Calculated properties

At the PET-OMat-S (machine-learned potential) level, orthorhombic AgAlS2 (silver thioaluminate) [Aem2] shows an average volume per atom of 21.9 Å3/atom. Experimentally, AgAlS2 (P3m1) has a volume of 18.14 Å³/atom (diffraction). According to DFT (PBEsol), hexagonal BiGaBa6Sb [P-6] has a density of states within about 0.2 eV of the Fermi energy of 1.067 states/eV per atom.